First-principles data

Formula & Space group & Method & Volume [Å³/atom] & observed \\
\hline
UOs$_2$ & P6$_3$/mmc, #194 & DFT-PBEsol & 17.0 & UOs2 (Fd-3m): volume 17.68 Å³/atom (diffraction) \\
ordered Ta$_{0.75}$Nb$_{0.25}$Se$_2$ & P$\bar{3}$m1, #164 & rVV10 & 22.9 & - \\
Ti$_3$CN$_2$ & Cmcm, #63 & r2SCAN+rVV10 & 9.6 & - \\
TaW$_2$Mo & F$\bar{4}$3m, #216 & r2SCAN+SOC & 16.2 & - \\
IrRhGe4 & I41/amd & r2SCAN+SOC & 17.1 & - \\
FeBi$_2$F$_8$ & C2/m, #12 & SevenNet-l3i5 (machine-learned potential) & 15.1 & - \\
AgCu2Al4 & I4mm & DFT-PBEsol & 14.6 & - \\
ordered In$_{1.5}$Al$_{0.5}$O$_3$ & P$\bar{6}$m2, #187 & DFT-PBEsol & 12.2 & - \\
Pb$_6$STe$_4$Se & Cm, #8 & DFT-PBEsol & 31.0 & - \\
In$_4$Ag$_7$AuBi$_2$Sb$_2$ & Cm, #8 & DFT-PBEsol & 21.8 & - \\
Mn$_2$Co$_2$SiGe & P$\bar{6}$m2, #187 & SevenNet-0 (machine-learned potential) & 11.9 & - \\
SnGeTe$_3$ & P$\bar{3}$1m, #162 & DFT (LDA) & 30.1 & - \\
UMoN4 & P4/mmm & DFT (r2SCAN) & 10.9 & - \\
KLiS & P6$_3$/mmc, #194 & hybrid DFT (HSE06) & 22.8 & - \\
Fr₈HfZrTe₈ & Amm2, orthorhombic & DFT-PBEsol & 51.2 & - \\
Ca$_2$MgInO & P4/mmm, #123 & mBEEF & 21.3 & - \\
WMo$_2$Ru$_3$ & P$\bar{6}$m2, #187 & DFT (r2SCAN) & 14.6 & - \\
ZnGa$_4$As$_4$S & R3m, #160 & r2SCAN+D3(BJ)-ATM & 21.9 & - \\
BaSrGeS$_4$ & P2$_1$/m, #11 & PET-OMat-S (machine-learned potential) & 27.5 & - \\
CuInGeSe$_4$ & C2, #5 & DFT (r2SCAN) & 25.7 & - \\
SrPd4In6 & I-42m & r2SCAN+D3(BJ)-ATM & 22.2 & - \\
PbAlO$_3$ & Pm$\bar{3}$m, #221 & rSCAN & 10.5 & - \\
K$_2$NiCl$_4$ & I4/mmm, #139 & hybrid DFT (HSE06) & 26.3 & - \\
Cd$_3$Hg$_3$S$_2$Se$_4$ & P1, #1 & Stillinger-Weber (force field) & 26.9 & - \\
La$_2$AgAuSi$_2$ & C2/m, #12 & DFT (r2SCAN) & 23.5 & - \\
MgScCu2Ga2 & P-3m1 & PET-OMat-S (machine-learned potential) & 16.3 & - \\
Na2Li2PbSb2 & R-3m & DFT (r2SCAN) & 25.8 & - \\
Li$_3$Ba$_2$TaN$_4$ & C2/c, #15 & hybrid DFT (HSE06) & 15.3 & - \\
BaCu2Se2 & Pnma & DFT-PBEsol & 20.7 & volume 21.78 Å³/atom (diffraction) \\
Ba$_2$CaUO$_6$ & P2$_1$/c, #14 & DFT-PBEsol & 16.0 & - \\
Rh5Si3 & Pbam & DFT-PBEsol & 13.0 & - \\
Zn$_4$P$_2$Sb$_3$As$_3$ & P1, #1 & PET-OMAD-S (machine-learned potential) & 24.0 & - \\